Within HSE06@PBE, RbAgAu$_6$S$_4$ (Cm) (on the lattice of RbKAu6S4) is found to have a calculated electronic band gap of 1.13 eV.

BaSrTi$_2$O$_6$ (Fm$\bar{3}$m) (-2.4% biaxial strain in the (110) plane) was studied in BLYP, where its calculated electronic band gap equals 1.84 eV. Measurements on Ba0.5Sr0.5TiO3 (alloy, Pm-3m) find an optical gap of 3.96 eV (film).

Within GGA-PBE, TiCo$_2$Al (P4/mmm) (+2% biaxial strain in the (001) plane) is found to have a calculated electronic band gap of 0.00 eV.

BiAsO$_4$ (I$\bar{4}$) (at 0.5 GPa) was studied in revTPSS, where its calculated electronic band gap equals 3.55 eV.

Within GGA-PBEsol, SrC$_2$N$_2$O$_2$ (C2/c) is found to have a calculated electronic band gap of 5.14 eV.

Within GGA-PBEsol, ScTi$_3$N$_4$ (Cmmm) is found to have a calculated electronic band gap of 0.00 eV.

Within GGA-PBEsol, K2NiF4-type Sr$_2$ZrO$_4$ (at 8 GPa) is found to have a calculated electronic band gap of 3.23 eV.

Pb$_2$BiNbO$_6$ (I4/m) was studied in GGA-PBEsol, where its calculated electronic band gap equals 1.25 eV.

Within HSE06@PBE, an atomically thin sheet of W$_2$MoS$_6$ is found to have a calculated electronic band gap of 2.47 eV.

Within GGA-PBEsol, W$_2$Ni (I4/mmm) (on the lattice of W2Mo) is found to have a calculated electronic band gap of 0.00 eV.

Y3InN4 (R-3m) was studied in AM05, where its calculated electronic band gap equals 0.86 eV.

PbSnPSb (R3m) was studied in AM05+SOC, where its calculated electronic band gap equals 0.00 eV.

BaCaHf$_2$O$_6$ (P4/mmm) was studied in LDA, where its calculated electronic band gap equals 3.49 eV.

Within WC, α-CaH$_2$ is found to have a calculated electronic band gap of 2.87 eV.

Within GGA-PBEsol, Ti3SeS2 (Cm) is found to have a calculated electronic band gap of 0.00 eV.

MoSSe (P-3m1) (-4.5% biaxial strain in the (0001) plane) was studied in LDA, where its calculated electronic band gap equals 0.69 eV. As measured, MoSSe (P3m1) has a band gap of 1.96 eV (film, 1 layer, 13 K, scanning tunnelling spectroscopy).

Within r²SCAN0, CdHg4Se5 (R3m) is found to have a calculated electronic band gap of 0.93 eV.

WO$_2$F$_2$ (Pmc2$_1$) was studied in HSE06@PBE, where its calculated electronic band gap equals 3.70 eV.

PbHg$_3$Zn$_2$S$_6$ (P3m1) was studied in WC, where its calculated electronic band gap equals 0.16 eV.

Within HSE06@PBE, YLaSi2O7 (C2) is found to have a calculated electronic band gap of 6.72 eV.

Within LDA, Fe3Li (Pm-3m) is found to have a calculated electronic band gap of 0.00 eV.

Within LDA, ZrMoC2 (R-3m) (-2.4% uniaxial strain along [0001]) is found to have a calculated electronic band gap of 0.00 eV.

SnSiO4 (Cmmm) was studied in GW (G0W0@PBE), where its calculated electronic band gap equals 3.70 eV.

NaAgO (I4/mmm) was studied in r²SCAN, where its calculated electronic band gap equals 1.58 eV.

Within B3LYP, rock-salt PbSe (Fm$\bar{3}$m) is found to have a calculated electronic band gap of 1.03 eV. In the lab, PbSe (Fm-3m) shows a band gap of 0.27 eV (approximate).

K$_2$MgCrF$_6$ (I4/mmm) (at 5 GPa) was studied in PBE0, where its calculated electronic band gap equals 4.99 eV.

An atomically thin sheet of NbSe$_2$ (+0.75% biaxial strain in its plane) was studied in r²SCAN, where its calculated electronic band gap equals 0.00 eV.

Within rev-vdW-DF2, Lu$_2$Ge$_2$O$_5$ (P$\bar{3}$m1) is found to have a calculated electronic band gap of 0.80 eV.

HfTi3O8 (Immm) was studied in PBE0, where its calculated electronic band gap equals 4.15 eV.

InN (Pa$\bar{3}$) was studied in HSEsol, where its calculated electronic band gap equals 0.00 eV. When InN (P63mc) is measured, the band gap is 0.69 eV.

In3Al5N8 (P3m1) (+1.5% uniaxial strain along [0001]) was studied in GGA-PBEsol, where its calculated electronic band gap equals 0.30 eV.

InGa$_2$Sb$_2$As (P3m1) (at 6 GPa) was studied in r²SCAN, where its calculated electronic band gap equals 0.64 eV.